Computed values

crystal, space group, system, theory, volume [Å³ per atom], expt.
Ge5Si, I-4m2, under biaxial strain of +1.6% in the (001) plane, GFN1-xTB (tight binding), 24.3, -
ZnP2, P63/mmc, -, HSE06 hybrid DFT, 15.8, ZnP2 (P41212): volume 19.99 Å³/atom (diffraction)
Rb2ThSnS4, P2/m, -, HISS+SOC, 29.5, -
nickel(IV) oxide (NiO2), P6_3mc, -, HSE06+D3, 10.0, -
Zr3Se4Te2, P3m1, -, optPBE-vdW, 28.4, -
MnOsAl, P4/nmm, +2% uniaxial strain parallel to [100], r2SCAN meta-GGA, 12.6, -
Na2ScAsS4, P2/m, -, DFT (PBEsol), 19.7, -
Pd4Zn2AgSn, P4/mmm, -, HSE06 hybrid DFT, 15.7, -
LaPtGe2Sn, I4mm, -, SevenNet-l3i5 (machine-learned potential), 22.6, -
CaLa2ZrO6, R3, -, r2SCAN meta-GGA, 15.0, -
Zr6Ni2ON, C2/m, -, PET-OMAD-S (machine-learned potential), 15.7, -
Mg6ZnS2Se5, R3m, -, r2SCAN meta-GGA, 24.7, -